First-principles data

LAK gives MoN2V (P6_3/mmc, hexagonal) ((0001) in-plane biaxial strain of +0.8%) a density of states within about 0.2 eV of the Fermi level of 0.284 states/eV per atom.

GGA-PBE predicts that Ba2O6SnZr (P4/mmm, tetragonal) has a hole mass (harmonic mean over directions) of 1.257 m_e.

GFN1-xTB (tight binding) gives Ge3Si (P-4m2, tetragonal) a volume of 23.7 Å³/atom.

SevenNet-l3i5 (machine-learned potential) gives Fe2MnNi9 (P-3m1, trigonal) a lowest optical phonon at the zone centre (negative if imaginary) of 101.9 cm⁻¹.

revTPSS gives GeInS4Sb (I-4m2, tetragonal) a density of states within about 0.2 eV of the Fermi level of 0.102 states/eV per atom.

GFN1-xTB (tight binding) predicts that titanium(IV) sulfide (I-42d, tetragonal) (at 1 GPa) (remark: doubtful: it relaxed to a cell whose proportions differ from the given one's by over 8%) has a volume of 20.9 Å³/atom. Experimentally, TiS2 (C2/m) at ambient pressure has a volume of 39.12 Å³/atom (diffraction).

rigid-ion Morse (force field) gives O8Si3Sn (C2, monoclinic) a volume of 14.8 Å³/atom.

r2SCAN+D3(BJ) predicts that a 2D sheet of SbScSe2Te (remark: doubtful) has an electron affinity of 4.00 eV.

PET-OMat-S (machine-learned potential) gives Co2CuAg (P3m1) (remark: without LO-TO splitting) a top optical phonon of 285 cm-1.

PET-OMat-S (machine-learned potential) gives Al5As2InSb4 (Cm, monoclinic) a lowest optical phonon at the zone centre (negative if imaginary) of 41.10 cm⁻¹.

GGA-PBEsol gives O6PbSnTi2 (P4/mmm, tetragonal) (at 4.5 GPa) a calculated smallest direct gap of 1.171 eV.

GGA-PBEsol predicts that GePdPtSi (Pm, monoclinic) has a lattice constant a of 5.676 Å, a lattice constant b of 3.567 Å, a lattice constant c of 6.069 Å, a density of 10.87 g/cm³, a mean distance to the nearest neighbour of 2.457 Å and a β of the conventional cell of 90.01 °.